formula & symmetry & system & lab value & functional & remark & result \\
\hline
Pd8Cu & I4/mmm & (110) surface, 11.5 Å film & - & DFT-PBEsol & - & specific surface energy 1.89 J/m² \\
Ti2Te3 & C2/m & - & - & PET-OMat-S (machine-learned potential) & - & formation energy from the elements -0.72 eV per atom \\
LaCu2Zn4 & I4/mmm & - & - & DFT-r2SCAN & - & formation energy from the elements -0.21 eV per atom \\
BaAuP & P63/mmc & Sn-on-P substitution (SnP), dopant: Sn, 12.5% & - & DFT-r2SCAN & - & average DOS within approximately ±0.4 eV of the Fermi level 0.188 states/eV per atom \\
Y2MnSnO6 & R3 & neutral H interstitial (H_i), 40-atom supercell & - & DFT-HSE06 & - & calculated largest energy gap near the Fermi level 1.133 eV; calculated ε(lowest unoccupied) − ε(highest occupied) 1.133 eV; total magnetization of the cell 19 Bohr magnetons; highest spin magnetic moment among all atomic sites 4.558 Bohr magnetons \\
MgTiZn2 & Fm-3m & (110) surface, 11.1 Å thin film & - & DFT (LDA) & - & average DOS within approximately ±0.2 eV of the Fermi level 0.697 states/eV per atom \\
CdI2 & R-3m & sheet, 1 layer & CdI2 (P63mc): smallest direct gap 3.8 eV (at an unstated temperature, by optical reflectivity, on a single crystal) & HISS & - & calculated direct band gap 4.045 eV; directionally averaged hole effective mass (harmonic mean) 0.636 m0 \\
Pt7Cu5 & C2 & Au-on-Pt substitution (AuPt) (site 3 of 5), sublattice concentration 1/21 & - & r²SCAN+rVV10 & doubtful: it includes the strain energy of another functional's geometry & substitutional energy 0.28 eV \\